Calculated properties

Compound & Space group & observed & Theory & Volume per atom [Å3/atom] \\
\hline
MnSbS₂Br & C2/m, no. 12 & volume 23.38 Å³/atom (diffraction) & PET-OMat-S (machine-learned potential) & 23.7 \\
rock-salt silver iodide & - & AgI (P6mm): volume 34.45 Å³/atom (diffraction) & PBEsol & 26.8 \\
CaCdC2O6 & P21/c & - & MACE-MPA-0 (machine-learned potential) & 12.7 \\
SbI3Cl3F5 & P1 & - & PBE+D3(BJ) & 27.0 \\
Sb4SeS3I4 & Pm & - & SevenNet-0+D3(BJ) (machine-learned potential) & 29.5 \\
In₅GaN₆ & P-4m2, no. 115 & - & GFN1-xTB (tight binding) & 16.5 \\
TiW₂SnS₈ & C2/m, no. 12 & - & PET-MAD-S 1.6 (machine-learned potential) & 20.5 \\
Si2GeS6 & C2 & - & PET-OMAD-S+D3(BJ) (machine-learned potential) & 20.4 \\